r²SCAN run on Sc₄CoCu₃ intermetallic (P4/mmm) finished: lattice parameter a = 3.215 Å, lattice constant c = 12.88 Å, mass density = 5.358 g/cm^3, ⟨dNN⟩ = 2.774 Å
r²SCAN run on Cr₅Co intermetallic (Cmmm) (remark: doubtful) finished: B0 = 136 GPa
LDA run on gallium aluminum nitride (Ga₂AlN₃) (Cm), Cm ordered phase, 50% dissimilar pairs finished: calculated band gap = 2.75 eV [measured: Ga2AlN3 (alloy, P63mc): band gap 4.09 eV (film, photoluminescence peak)]
SevenNet-l3i5 (machine-learned potential) run on tantalum chromium aluminum carbide (Ta₃CrAl₂C₂) (P3m1) finished: stiffness matrix element C44 = 75.48 GPa, Hill-averaged Poisson ratio = 0.327, polycrystalline longitudinal sound velocity = 5.241 km/s, S-wave velocity of the polycrystalline material = 2.655 km/s, elastic Debye temperature θD = 369.6 K
EAM (force field) run on Co4PdNi (Cm) finished: cell volume per atom = 11.9 Å3/atom
PBEsol run on rubidium gold fluoride (RbAuF₆) (R-3m) finished: frequency of the lowest Γ-point optical mode (negative values denote imaginary frequencies) = -42.64 cm⁻¹, average electronic part of the relative permittivity = 2.461, directionally averaged long-wavelength refractive index = 1.569, optical birefringence (extraordinary minus ordinary) = 0.043
PBEsol run on Ga₆P₄SbAs (C222) finished: cell volume per atom = 21.8 Å3/atom
r²SCAN run on Nb2O5 (Pmma), +2% biaxial strain in the (001) plane finished: me* = 0.57 mₑ [measured: Nb2O5 (α): electron mass 4 m_e (oxygen-deficient, n-type, Seebeck effect)]
EAM (force field) run on MoAg intermetallic (R-3m) (remark: without LO-TO splitting) finished: highest Γ-point phonon frequency = 191 cm⁻¹
rVV10 run on CBr₂Se₄ (Pna2₁) finished: me* = 0.45 mₑ
rVV10 run on C3H12AlN (R3m) finished: calculated band gap = 5.27 eV
HSE06 run on MgIr₂Sn₂ intermetallic (P4/nmm) finished: frequency of the lowest Γ-point optical mode (negative values denote imaginary frequencies) = -26.60 cm⁻¹
MACE-MPA-0+D3(BJ) (machine-learned potential) run on wolframite-type GaTaO4 (P2/c) (remark: without LO-TO splitting) finished: highest Γ-point phonon frequency = 812 cm⁻¹
r²SCAN run on TaPt₂Al₅ intermetallic (I4/mmm) finished: E_f = -0.64 eV/atom
r²SCAN run on Sc₂Ru₄GaIn intermetallic (P4/mmm) finished: cell volume per atom = 15.7 Å3/atom
DD-r²SCANH run on ZrNaPO₅ (C2/c), under biaxial strain of +3.6% in the (001) plane finished: calculated band gap = 7.42 eV
LDA (VWN) run on Ti3Co4Al (P4/mmm) finished: calculated band gap = 0.00 eV
HSE06 run on zirconium titanium sulfide (ZrTi₂S) (Cmcm) finished: density of states within about 0.2 eV of the Fermi energy = 0.427 states/eV per atom, polycrystalline shear modulus in the Voigt-Reuss-Hill approximation = 94.45 GPa, polycrystalline Young's modulus (Hill) = 234.5 GPa, Hill-averaged Poisson ratio = 0.242, polycrystalline longitudinal sound velocity = 7.017 km/s, S-wave velocity of the polycrystalline material = 4.095 km/s
PBEsol run on barium tungsten oxide (Ba₃W₂O₉) (R-3m), P = 6 GPa finished: calculated band gap = 2.81 eV
PBEsol run on Ta₄Zr₂TiHfGe₄ (P4mm), +2% axial strain along [100] at fixed cross-section finished: density of states within about 0.4 eV of the Fermi energy = 0.547 states/eV per atom, ΔE vs. the undeformed cell = 4.274 meV per atom, longitudinal stress in uniaxial tension (+) or compression (−) = 3.979 GPa
rMS-RPBEl run on TiAl2 (I41/amd), -0.75% biaxial strain in the (001) plane finished: density of states within about 0.4 eV of the Fermi energy = 0.434 states/eV per atom
PBEsol run on cadmium mercury zinc telluride (CdHgZn₂Te₄) (Pm) finished: calculated min. direct gap = 0.418 eV
HSE06 run on rubidium calcium hydride (Rb₂CaH₄) (I4/mmm) finished: calculated min. direct gap = 4.431 eV, harmonic mean of the directional hole effective masses = 1.513 mₑ
HSE06 run on iron zinc gallium nitride (Fe₄ZnGaN₂) (P-6m2) (remark: doubtful: the cell isn't fully relaxed) finished: density of states within about 0.2 eV of the Fermi energy = 0.257 states/eV per atom, spin polarization around the Fermi energy = -1.01 %, max. atomic spin moment ms = 3.465 μ_B
MS2 run on Ca2AlSbO6 (Fm-3m) (remark: doubtful: it includes the strain energy of another functional's geometry) finished: E_f = -2.57 eV/atom
PET-MAD-S 1.6 (machine-learned potential) run on ZnAg₂Br₂I₂ (P1) finished: polycrystalline shear modulus in the Voigt-Reuss-Hill approximation = 5.77 GPa, polycrystalline Young's modulus (Hill) = 15.46 GPa, Hill-averaged Poisson ratio = 0.340, polycrystalline longitudinal sound velocity = 2.182 km/s, S-wave velocity of the polycrystalline material = 1.075 km/s, elastic Debye temperature θD = 112.0 K
rVV10 run on Ga4Te2SeS (R3m) finished: B0 = 30 GPa
PBEsol run on VOF (P4₁2₁2) finished: cell volume per atom = 10.7 Å3/atom
N12 run on Ni₂Al₃ intermetallic (I4/mmm), -1.2% [100] uniaxial strain finished: cell volume per atom = 12.1 Å3/atom
HSE06 run on yttrium palladium arsenide (Y₃Pd₄As₄) (Immm), at the lattice parameters of Y₃Co₄As₄ finished: density of states within about 0.4 eV of the Fermi energy = 0.267 states/eV per atom
PBEsol run on gold yttrium oxide (AuYO₂) (C2/m), at the lattice parameters of AuBiO₂ finished: me* = 0.44 mₑ
r²SCAN run on Cd₂BeSeTe₂ (Imm2), at the lattice parameters of BeZn₂SeTe₂ (remark: doubtful) finished: harmonic mean of the directional hole effective masses = 0.293 mₑ